Simulation summary

| formula | symmetry | system | method | remark | result | experimental value |
|---|---|---|---|---|---|---|
| ordered MgS0.5Se0.5 | No. 115 | -1% equibiaxial strain in (001) | PBE | - | mean in-plane stress σ∥ (positive = tensile) -0.516 GPa | - |
| ZnO | F-43m | - | PBE | - | bulk elastic modulus 130 GPa | ZnO (wurtzite (B4), P63mc): bulk modulus 144 GPa (ultrasonic pulse technique) |
| Sr2HfTiO6 | P4mm | - | SevenNet-0 (machine-learned potential) | without LO-TO splitting | highest optical phonon frequency at Γ 752 cm⁻¹ | - |
| TaNb3Co8 | P-4m2 | - | MACE-MPA-0 (machine-learned potential) | - | bulk elastic modulus 236 GPa | - |
| ordered AlP0.5As0.5 | No. 115 | - | r2SCAN | - | cell volume per atom 21.7 Å^3/atom | - |
| MoSSe | No. 164 | - | GW (G0W0@PBE) | doubtful | calculated energy gap 1.03 eV | MoSSe (P3m1): optical gap 1.68 eV (film, 1 layer, photoluminescence) |
| Nb2Ti3C2N3 | No. 160 | (0001) in-plane biaxial strain of +2.25%, no out-of-plane cell relaxation | PBE | - | average distance from each atom to its closest neighbor 2.199 Å; minimum first-shell coordination distance d_min of C 2.183 Å; distance from C to its farthest first-shell neighbor 2.213 Å | - |
| 4H-Ge | - | +1.5% equibiaxial strain in (0001) | r2SCAN | - | cell volume per atom 23.4 Å^3/atom | unstrained Ge (Fd-3m): volume 22.63 Å³/atom (diffraction) |